formula & space group & case & measured & method & remark & result \\
\hline
BaVNiP2 & I-4m2 & +2% equibiaxial strain in (001), other strain components zero & - & OFR2 & - & density of states within about 0.2 eV of the Fermi level 0.342 states/eV per atom; spin polarisation near the Fermi level 63.60 %; largest spin moment on one atom 1.178 μB \\
MoIr3Al2 & P4/mmm & - & - & SCAN & - & density of states within about 0.2 eV of the Fermi level 0.208 states/eV per atom \\
Sc5AsS4 & Immm & - & - & r²SCAN & - & density of states within about 0.2 eV of the Fermi level 0.460 states/eV per atom; shear modulus (Hill average) 60.04 GPa; Young's modulus (Hill average) 150.6 GPa; Poisson's ratio (Hill average) 0.254; longitudinal speed of sound in a polycrystal 6.841 km/s; transverse speed of sound in a polycrystal 3.927 km/s \\
AlB2-type TaB2 & P6/mmm & -1.5% uniaxial strain along [0001], other dimensions held & - & TPSS & - & density of states within about 0.2 eV of the Fermi level 0.322 states/eV per atom; mean Fermi velocity 8.975 10⁵ m/s \\
LaMnSb2 & P4/nmm & - & - & PBEsol+SOC & - & density of states within about 0.2 eV of the Fermi level 0.972 states/eV per atom; largest spin moment on one atom 3.286 μB; largest orbital moment on one atom, in size 0.060 μB \\
Fe7Mn & Cmmm & - & - & PBEsol & - & density of states within about 0.2 eV of the Fermi level 1.021 states/eV per atom; spin polarisation near the Fermi level 45.47 %; largest spin moment on one atom 2.141 μB \\
stannic selenide & P63/mmc & - & - & HSE06 & doubtful & density of states within about 0.2 eV of the Fermi level 0.253 states/eV per atom \\
ScAu4Sn & F-43m & - & - & revTPSS & - & density of states within about 0.2 eV of the Fermi level 0.508 states/eV per atom \\
Y4SnGeSe2 & P2/m & - & - & vdW-DF3-opt2 & - & density of states within about 0.2 eV of the Fermi level 0.262 states/eV per atom \\
Pd2PtC2 & C2 & -4.5% equibiaxial strain in (010), other strain components zero & - & MS-B86bl & - & density of states within about 0.2 eV of the Fermi level 0.376 states/eV per atom \\
CuRu4Ni3 & P2/m & - & - & PBEsol & doubtful: the average over energy may be far from the value at the Fermi level itself, and can even change the other way & density of states within about 0.2 eV of the Fermi level 1.292 states/eV per atom \\
WMo2Ni & R-3m & fixed NbMo2Ni cell & - & r²SCAN-L & - & density of states within about 0.2 eV of the Fermi level 0.973 states/eV per atom; mean Fermi velocity 4.069 10⁵ m/s \\
W2Nb3Ni & Pmmm & - & - & HSE06 & - & density of states within about 0.2 eV of the Fermi level 0.741 states/eV per atom \\
AlSbSe4 & P2/m & - & - & r²SCAN+D3(BJ) & - & density of states within about 0.2 eV of the Fermi level 0.426 states/eV per atom \\
Na5CuN2 & I4/mmm & at 2 GPa & - & vdW-DF-C09 & - & density of states within about 0.2 eV of the Fermi level 0.379 states/eV per atom \\
Ti3NbC2N2 & R3m & [11-20] axis strained by -4.5%, remaining dimensions unchanged & - & r²SCAN & - & density of states within about 0.2 eV of the Fermi level 0.343 states/eV per atom; energy relative to the unstrained cell 37.75 meV/atom; uniaxial stress, positive in tension -27.87 GPa \\
ordered W0.8Mo0.2N & P-6m2 & -1.5% equibiaxial strain in (11-20) & - & r²SCAN & - & density of states within about 0.2 eV of the Fermi level 0.521 states/eV per atom; mean in-plane stress, positive in tension -12.60 GPa \\
La2MnIr3P4 & P-4m2 & - & - & HSE06 & - & density of states within about 0.2 eV of the Fermi level 0.279 states/eV per atom \\
LaAuSi & P63mc & - & - & PBEsol & - & density of states within about 0.2 eV of the Fermi level 0.519 states/eV per atom; shear modulus (Hill average) 42.98 GPa; Young's modulus (Hill average) 112.0 GPa; elastic constant C11 183.5 GPa; elastic constant C12 75.83 GPa; elastic constant C13 71.15 GPa \\
NbMo4PtAl2 & Pm & - & - & rVV10 & - & density of states within about 0.2 eV of the Fermi level 0.679 states/eV per atom \\
Lu2Mn2O3Se2 & I4/mmm & on the lattice of Lu2Fe2O3Se2 & - & PBEsol & - & density of states within about 0.2 eV of the Fermi level 0.249 states/eV per atom; spin polarisation near the Fermi level -8.23 %; largest spin moment on one atom 2.918 μB \\
Y3NiZn2Al3 & P-62m & -2% uniaxial strain along [0001] & - & LDA & - & density of states within about 0.2 eV of the Fermi level 0.660 states/eV per atom \\
Rh3Ni & P63/mmc & under an applied pressure of 8 GPa & - & MS0 & - & density of states within about 0.2 eV of the Fermi level 0.985 states/eV per atom; spin polarisation near the Fermi level -32.71 %; largest spin moment on one atom 1.042 μB \\
Zr3In2 & R-3m & under an applied pressure of 2 GPa & - & WC & - & density of states within about 0.2 eV of the Fermi level 1.019 states/eV per atom \\
NbPd7 & Fm-3m & at 3 GPa & - & LAK & - & density of states within about 0.2 eV of the Fermi level 0.732 states/eV per atom \\
HgSiSe & P3m1 & under an applied pressure of 1 GPa & - & r²SCAN & - & density of states within about 0.2 eV of the Fermi level 0.265 states/eV per atom; mean Fermi velocity 7.268 10⁵ m/s \\
U3Si2C2 & I4/mmm & - & - & HISS & doubtful: it relaxed to a cell whose proportions differ from the given one's by over 8% & density of states within about 0.2 eV of the Fermi level 0.294 states/eV per atom; spin polarisation near the Fermi level 21.09 %; largest spin moment on one atom 2.738 μB \\
Ta4IrCu3 & Pmmm & +0.75% strain applied along the [010] axis & - & PBEsol & - & density of states within about 0.2 eV of the Fermi level 0.732 states/eV per atom; energy relative to the unstrained cell 0.237 meV/atom; uniaxial stress, positive in tension 0.788 GPa \\
diamond cubic elemental tin & - & - & C11 69 GPa (inelastic neutron scattering), C12 29.3 GPa (gray tin, 300 K), C44 36.2 GPa (gray tin, 300 K); Sn (I41/amd): shear modulus 18.4 GPa (cast); Sn (body-centred tetragonal, I41/amd): Young's modulus 55 GPa & PBEsol & - & density of states within about 0.2 eV of the Fermi level 0.071 states/eV per atom; shear modulus (Hill average) 21.58 GPa; Young's modulus (Hill average) 55.20 GPa; elastic constant C11 61.86 GPa; elastic constant C12 31.45 GPa; elastic constant C44 27.29 GPa \\
Sc2IrAgAl4 & Amm2 & -1.5% biaxial strain in the (010) plane, other dimensions held & - & TM & - & density of states within about 0.2 eV of the Fermi level 0.444 states/eV per atom \\
CrMoB2 & Amm2 & - & - & r²SCAN+SOC & - & density of states within about 0.2 eV of the Fermi level 0.530 states/eV per atom \\
Np3Tl & Pm-3m & - & - & PBEsol+SOC & - & density of states within about 0.2 eV of the Fermi level 3.146 states/eV per atom; largest spin moment on one atom 3.249 μB; largest orbital moment on one atom, in size 2.471 μB \\